Within PET-OMAD-S (machine-learned potential), ordered Sn$_{0.2}$Si$_{0.8}$C in #44 (-4.5% biaxial strain in the (001) plane, other dimensions held) is found to have an energy relative to the unstrained cell of 72.22 meV/atom and a mean in-plane stress, positive in tension of -25.07 GPa.
Li$_{2}$CrSe$_{2}$ in #115 was studied in MACE-MPA-0 (machine-learned potential), where its bulk modulus equals 28 GPa.
Within PBE+D3(BJ), BiVS$_{4}$ in #187 is found to have a density of states within about 0.2 eV of the Fermi level of 0.674 states/eV per atom, a spin polarisation near the Fermi level of -21.05 % and a largest spin moment on one atom of 0.826 μB.
In$_{2}$AlP$_{3}$ in #156 was studied in PBEsol, where its elastic constant C13 equals 40.77 GPa, its elastic constant C33 equals 138.0 GPa, its elastic constant C44 equals 31.40 GPa, its Poisson's ratio (Hill average) equals 0.288, its Vickers hardness (empirical estimate) equals 5.411 GPa and its longitudinal speed of sound in a polycrystal equals 5.423 km/s.
B2 NbRu was studied in r2SCAN, where its density of states within about 0.2 eV of the Fermi level equals 1.566 states/eV per atom and its mean Fermi velocity equals 3.427 10⁵ m/s.
NiAs-type TiSe was studied in r2SCAN, where its density of states within about 0.2 eV of the Fermi level equals 0.619 states/eV per atom and its mean Fermi velocity equals 2.406 10⁵ m/s.
Ru$_{2}$FeBi in #225 was studied in r2SCAN, where its volume equals 16 Å³/atom.
Mg$_{4}$Zn$_{3}$O$_{7}$ in #12 (C2/m order with 48% unlike pairs) was studied in rigid-ion Morse (force field), where its energy relative to the Cm order equals -0.154 meV/atom.
Within RPBE, cubic CaTiO$_{3}$ in #221 (at 1.5 GPa) (remark: doubtful) is found to have a hole mass (harmonic mean over directions) of 1.173 m_e.
Within PBEsol, wurtzite HgSe is found to have a density of 8.018 g/cm³, a mean distance to the nearest neighbour of 2.657 Å, a lattice constant a of 4.341 Å, a lattice constant c of 7.095 Å and a mean distance from the Hg site to its 4 nearest neighbours of 2.659 Å. In the lab, HgSe (sphalerite, F-43m) shows a density of 8.25 g/cm³.
Within PBE, Sr$_{3}$ZrSn$_{2}$O$_{9}$ in #65 is found to have a volume of 14 Å³/atom.
Within r2SCAN, CuBiOTe in #129 (-1% biaxial strain in the (001) plane) is found to have a strain normal to the (001) plane of 1.083 %.
Au in Fm-3m was studied in PET-OMat-S (machine-learned potential), where its longitudinal speed of sound in a polycrystal equals 2.723 km/s, its transverse speed of sound in a polycrystal equals 0.389 km/s and its elastic Debye temperature equals 50.66 K. Measurements on Au (Fm-3m) find a longitudinal speed of sound of 3280 m/s, or 3.28 km/s, a transverse speed of sound of 1200 m/s (293 K, hard drawn) and a Debye temperature of 170 K (fcc, 298 K).
Sn5ZnP2BiAs in Amm2 was studied in PBEsol, where its formation energy equals 0.1 eV/atom.
Pb$_{2}$TiCrO$_{6}$ in #123 was studied in SevenNet-0 (machine-learned potential), where its elastic constant C44 equals 73.17 GPa.
Ni4AgPdSn2 in R3m was studied in LDA, where its density of states within about 0.2 eV of the Fermi level equals 0.614 states/eV per atom.
Within PBEsol, cubic SnTe (+3% biaxial strain in the (001) plane) is found to have an energy relative to the unstrained cell of 21.82 meV/atom and a mean in-plane stress, positive in tension of 3.455 GPa.
ordered Zr$_{0.5}$Ti$_{0.5}$O$_{2}$ in #12 (+2.4% uniaxial strain along [010], other dimensions held) was studied in PBE, where its mean electron effective mass equals 2.27 m_e.
Ag2Cd in I4/mmm was studied in SCAN, where its density of states within about 0.2 eV of the Fermi level equals 0.258 states/eV per atom.
MgBrI in #156 (+0.8% uniaxial strain along [11-20]) was studied in PET-MAD-S 1.6+D3(BJ) (machine-learned potential), where its lowest optical phonon at the zone centre (negative if imaginary) equals 80.56 cm⁻¹.
Within PBE, Nb$_{2}$Se$_{5}$ in #10 is found to have a volume of 29 Å³/atom.
In$_{2}$O$_{3}$ in #148 was studied in HSE06@PBE, where its computed smallest direct gap equals 2.501 eV. Experimentally, In2O3 (cubic, Ia-3) has a band gap of 2.8 eV.
HfS$_{2}$ in #137 was studied in PET-MAD-S 1.6 (machine-learned potential), where its volume equals 21 Å³/atom.
YInAlN$_{3}$ in #4 (+1.2% shear strain between [100] and [010]) was studied in optB86b-vdW, where its computed smallest direct gap equals 2.240 eV.
Within Stillinger-Weber (force field), Zn$_{3}$S$_{2}$Te in #156 is found to have a volume of 23 Å³/atom.
β-MnO2 in P42/mnm was studied in r2SCAN, where its computed smallest direct gap equals 0.248 eV. Experimentally, MnO2 (P42/mnm) has a band gap of 0.26 eV (powder).
Within PBE, MnFe$_{2}$Ni$_{9}$ in #65 (-1.5% biaxial strain in the (100) plane) is found to have a net magnetic moment of 1.2 μB/atom.
Pb$_{4}$CGe$_{3}$ in #38 was studied in PET-OMat-S (machine-learned potential) (remark: without LO-TO splitting), where its highest zone-center phonon frequency equals 393 cm-1.
Within PW91, Ag$_{2}$TiWO$_{6}$ in #146 (at 6 GPa) is found to have a computed band gap of 1.9 eV.
Within LDA, Ti$_{2}$HfMoC$_{4}$ in #12 (+2.4% uniaxial strain along [010]) is found to have a volume of 10 Å³/atom.
MnZn$_{3}$ in #221 was studied in PBEsol (remark: not the ground state), where its volume equals 13 Å³/atom. In the lab, it shows a volume of 14.38 Å³/atom (diffraction).
Within MACE-MPA-0+D3(BJ) (machine-learned potential), ordered InAl$_{0.5}$Ga$_{0.5}$Se$_{3}$ in #8 is found to have a lowest optical phonon at the zone centre (negative if imaginary) of 33.38 cm⁻¹.